Simulation summary

At the optB86b-vdW level, monoclinic BaSb₂ (No. 11) shows a net magnetization of 0.0 Bohr magnetons per atom.
At the PBE+U level, tetragonal FeNaO₂ (No. 122) shows a net magnetization of 0.0 Bohr magnetons per atom. As measured, FeNaO2 (R-3m) has a saturation moment per atom of 1.25 μB (in a saturating field, pulsed-field magnetization to 25 T).
According to DFT (PBE), cubic Ti₄P₃ (No. 220) has a volume of 15 A^3/atom. Experimentally, it has a volume of 14.65 Å³/atom (diffraction).
At the DFT (PBE) level, orthorhombic CrK₂Se₂ (No. 71) shows a volume of 29 A^3/atom.
According to DFT (r2SCAN), orthorhombic TcO₅S (No. 33) has a largest atomic magnetic moment of 1.14 μ_B, a saturation magnetic polarisation J_s of 0.00 T and an energy of the lowest non-ferromagnetic order relative to the ferromagnetic state of -317 meV per magnetic atom.
At the DFT (r2SCAN) level, Th6Mn23-type Zr6Fe23 (Fm-3m) shows a ΔH_f of -0.1 eV/atom.
At the DFT (r2SCAN) level, rhombohedral InPt₄Sc₃ (No. 166) shows a volume of 18 A^3/atom.
According to PBEsol+DMFT at 600 K, monoclinic NiLa₂KO₅ (No. 14) (double counting: following, kelvin: 600) has a magnetic-ion share of the DOS at whichever edge of that gap has the smaller share of 31 %.